Computed values

Task: estimate the PBEsol result for FeLuGe2 [Cmcm, No. 63] (-4.5% (001) biaxial strain).
Answer: volume 16.3 Å³/atom

Task: estimate the r²SCAN result for CoVSi [Pnma, No. 62] (+2% (010) biaxial strain).
Answer: volume 12.0 Å³/atom
As measured, unstrained CoVSi (Pnma) has a volume of 12.23 Å³/atom (293 K, diffraction).

Task: estimate the MACE-MPA-0 (machine-learned potential) result for TiMgO3 [R32, No. 155] (R32 site ordering, fraction of unlike pairs = 12%).
Answer: volume 11.2 Å³/atom
As measured, TiMgO3 (R-3) has a volume of 10.25 Å³/atom (diffraction).

Task: estimate the PBEsol result for ZnCuNiY [R3m, No. 160] (ε_[11-20] = -2%, uniaxial).
Answer: volume 16.3 Å³/atom